Computed values

Compound & Symmetry & System & Theory & Result & measured \\
\hline
7M-calcium pyrotantalate & - & - & LDA & ΔHf -3.38 eV/atom & - \\
fluorite-type lead(II) fluoride & - & on the r2SCAN+rVV10 structure & r2SCAN & ε_inf 3.19 & electronic permittivity = 2.9 (fluorite, approximate value) \\
FeB-type YNi & Pnma & - & r2SCAN+D3 & atomic volume 19.7 A^3/atom & volume = 20.34 Å³/atom (diffraction) \\
rock-salt manganese(II) sulfide & - & on the r2SCAN structure & PBEsol with its own U and V & calculated band-gap energy 2.26 eV & - \\